formula & symmetry & case & method & remark & result & measured \\
\hline
CaCo$_2$B$_2$N & I4/mmm & - & HSE06 & doubtful: the cell isn't fully relaxed & calculated band gap 0.00 eV & - \\
CsAuS & Cmcm & - & PBEsol & - & G$_{VRH}$ 6.26 GPa; Young's modulus (Voigt–Reuss–Hill average) 16.36 GPa; ν$_{VRH}$ 0.307; polycrystalline P-wave velocity 1.914 km/s; speed of sound (shear waves, polycrystal) 1.009 km/s & - \\
TaNbCS$_2$ & C2/m & - & rVV10 & - & E$_{form}$ -0.99 eV per atom & - \\
BaInO$_6$I & P312 & - & HSE06 & - & calculated band gap 4.23 eV & - \\
SrPbF$_4$ & R$\bar{3}$m & - & PBEsol & - & Debye characteristic temperature from elastic data 281.6 K & - \\
CsGeSe$_3$ & P$\bar{1}$ & - & r2SCAN & - & calculated band gap 1.69 eV & - \\
KAs$_3$ & I4/mcm & - & PBEsol & - & E$_{form}$ 0.25 eV per atom & - \\
ZrSiC$_2$ & P3m1 & - & r2SCAN & - & unit cell dimension a 3.378 Å; cell length c 5.409 Å; ρ 4.452 g/cm^3; mean nearest-neighbor separation 1.954 Å; shortest Si–neighbor distance in the first coordination shell 1.851 Å; maximum first-shell Si–neighbour separation r$_{max}$ 2.016 Å & - \\
Ti3AgN2 & P63/mmc & - & PBEsol & - & B$_0$ 182 GPa & - \\
PbP2O6 & C2/m & - & PBEsol+U & - & mean atomic volume 14.4 Å³ per atom & PbP2O6 (P21/c): volume 13.91 Å³/atom (diffraction) \\
Ta5W & P-3m1 & - & MS-PBEl & - & mean atomic volume 17.3 Å³ per atom & - \\
Mg$_2$TaPt$_3$ & P4/mmm & - & r2SCAN+SOC & - & E$_{form}$ -0.79 eV per atom & - \\
Zr4CN & Cmmm & - & PET-OMAD-S (machine-learned potential) & - & mean atomic volume 16.1 Å³ per atom & - \\
In$_7$Al & P$\bar{6}$m2 & - & PET-MAD-S 1.6 (machine-learned potential) & - & mean atomic volume 24.9 Å³ per atom & - \\
LuOsSi3 & I4mm & - & PBEsol & - & B$_0$ 140 GPa & - \\
MgLaNi$_2$Bi$_2$ & P$\bar{3}$m1 & - & HSE06 & - & second-order elastic constant C$_{33}$ 111.9 GPa; second-order elastic constant C$_{44}$ 31.59 GPa; ν$_{VRH}$ 0.329; polycrystalline P-wave velocity 3.692 km/s; speed of sound (shear waves, polycrystal) 1.863 km/s; Debye characteristic temperature from elastic data 224.2 K & - \\
Ni$_2$CuZn$_5$ & I4/mmm & - & MACE-MPA-0 (machine-learned potential) & - & B$_0$ 117 GPa & - \\
CsNa$_2$YCl$_6$ & R3 & - & r2SCAN & without LO-TO splitting & highest phonon wavenumber at q = 0 (without LO–TO splitting) 268 cm⁻¹ & - \\
ZnInGaTe2Se2 & C2 & - & PBEsol+U+D3(BJ)-ATM & doubtful & CBM effective mass 0.10 mₑ & - \\
TaCr$_2$ & I4$_1$/amd & - & HSE06 & - & calculated band gap 0.00 eV & - \\
TaWS$_4$ & P$\bar{6}$m2 & - & HSE06+D3(BJ) & - & E$_{form}$ -1.13 eV per atom & - \\
Zn2ScGa3O8 & R-3m & - & LDA & - & mean atomic volume 10.5 Å³ per atom & - \\
In5GaP6 & P-4m2 & - & AM05 & - & CBM effective mass 0.06 mₑ & - \\
GeSi$_3$C$_3$Sn & Cm & - & PBEsol & - & E$_{form}$ 0.28 eV per atom & - \\
BaEu4Ca & P4/mmm & - & r2SCAN & - & B$_0$ 13 GPa & - \\
BeCdO$_2$ & I$\bar{4}$2d & 12 GPa & mBEEF & - & mean atomic volume 9.8 Å³ per atom & - \\
Ti$_2$S$_3$ & R$\bar{3}$m & - & optB86b-vdW & - & mean atomic volume 17.5 Å³ per atom & - \\
Sr2AgAuPSb & Cm & - & PET-OMAD-S (machine-learned potential) & - & mean atomic volume 25.1 Å³ per atom & - \\
Au2GeSiS4 & Fmm2 & - & r2SCAN & - & CBM effective mass 0.52 mₑ & - \\
Ta$_4$W & R$\bar{3}$m & uniaxial strain ∥ [11$\bar{2}$0]: -1.5% & r2SCAN & - & unit cell dimension a 4.632 Å; cell length c 14.27 Å; ρ 17.25 g/cm^3; mean nearest-neighbor separation 2.782 Å; shortest Ta–neighbor distance in the first coordination shell 2.767 Å; maximum first-shell Ta–neighbour separation r$_{max}$ 3.277 Å & - \\
Mg$_2$SnGeN$_4$ & Pmn2$_1$ & - & PBEsol & - & G$_{VRH}$ 70.93 GPa; Young's modulus (Voigt–Reuss–Hill average) 182.3 GPa; ν$_{VRH}$ 0.285; polycrystalline P-wave velocity 7.006 km/s; speed of sound (shear waves, polycrystal) 3.840 km/s & - \\
Na$_4$Ni$_5$Pd & Cm & - & PBEsol & - & excess enthalpy over a mechanical mixture of Immm Na$_2$Pd$_3$ and Immm Na$_2$Ni$_3$ -1.162 meV per atom; ν$_{VRH}$ 0.309; polycrystalline P-wave velocity 4.417 km/s; speed of sound (shear waves, polycrystal) 2.321 km/s; Debye characteristic temperature from elastic data 298.9 K & - \\